First-principles data

tetragonal GaHfCo2 (P4/mmm), (001) in-plane biaxial strain of +3%, no out-of-plane cell relaxation | DFT-HSE06 | calculated bandgap: 0.00 eV
Ba2MnTeO6 (Fm-3m) | HSE12 (remark: not the ground state) | volume: 13.8 A^3/atom [observed: volume = 13.82 Å³/atom (2 K, diffraction)]
trigonal CaLi2O2 (P-3m1) | HLE16 | calculated minimum direct energy gap: 5.944 eV
trigonal Ga2AlAs2Sb (P3m1) | DFT-r2SCAN | E_f: -0.36 eV per atom